Calculated properties

Calculations on SnSiO₄ (space group Ima2) with PBEsol yield a lattice parameter a of 5.538 Å, a cell length b of 9.441 Å, a cell length c of 10.81 Å, a density of 2.478 g/cm³ and an average nearest-neighbour interatomic distance of 1.722 Å.
Calculations on ilmenite KSbO₃ with PBEsol yield a lattice parameter a of 5.400 Å, a cell length c of 18.21 Å, a density of 4.525 g/cm³, an average nearest-neighbour interatomic distance of 2.117 Å and a shortest interatomic distance involving K of 2.575 Å. In experiments on KSbO3 (R-3), a = 5.361, c = 18.211 Å (diffraction).